Benchmark for BaNi12B6 (R-3m)

Volume
- calculated, r2SCAN: 10.4 Å³/atom
- calculated, PBE: 10.65 Å³/atom
- calculated, LDA: 9.93 Å³/atom
- lab: 10.65 Å³/atom (diffraction)